Computed values

According to GGA-PBEsol, MoNiSi2 (P4/mmm, no. 123) has a volume of 12.4 Å³/atom.
At the DFT-LDA level, CdHg3Zn2S6 (P3m1) (remark: doubtful: the gap is so narrow that the bands may be crossed or inverted) shows a theoretical smallest direct gap of 0.033 eV.
At the GGA-PBEsol level, ordered In1.5Al0.5O3 (R3, no. 146) (biaxially strained by -3.6% in the (0001) plane, cell otherwise fixed) shows a mean distance to the nearest neighbour of 1.941 Å, a shortest distance from O to its first shell of neighbours of 1.863 Å and a longest distance from O to its first shell of neighbours of 2.242 Å.
According to PET-OMat-S+D3(BJ) (machine-learned potential), pyrochlore Y2Mn2O7 (-1.5% [001] uniaxial strain) has a volume of 11.2 Å³/atom. As measured, unstrained Y2Mn2O7 (Fd-3m) has a volume of 11.06 Å³/atom (298 K, diffraction).
At the GGA-PBE level, alpha-Fe2O3 (R-3c) (+4.5% biaxial strain in the (0001) plane) shows a magnetic moment of 0.00 μB/atom. When unstrained Fe2O3 (α (hematite), R-3c) is measured, the saturation moment per atom is 0.002 μB (in a saturating field, along perpendicular to [111], weak ferromagnetic moment of canted antiferromagnet).
According to PET-MAD-S 1.6 (machine-learned potential), In6N5As (Cm) has a volume of 17.3 Å³/atom.
According to GGA-PBE, Zr2N2O (I4/mmm, no. 139) has a bulk modulus of 149 GPa.
According to GGA-PBE, Cu2O (Pn-3m, no. 224) (biaxially strained by +2.4% in the (110) plane) has a lowest optical phonon at the zone centre (negative if imaginary) of 61.70 cm⁻¹.
At the PBE+D3(BJ) level, WReS2Se2 (P-6m2, no. 187) shows a magnetic moment of 0.08 μB/atom.
At the GGA-PBEsol level, ordered Ga0.5Al0.5P (R3m, no. 160) (biaxially strained by -2.25% in the (11-20) plane) shows an energy relative to the unstrained cell of 11.67 meV/atom and a mean in-plane stress, positive in tension of -4.148 GPa.
At the GGA-PBEsol level, W3MoS8 (P-6m2) (remark: doubtful: it includes the strain energy of another functional's geometry) shows a formation energy of -0.92 eV/atom.
At the PBE+U level, Eu3Rh4Si16 (I4/mmm) shows a largest spin moment on one atom of 6.710 μB.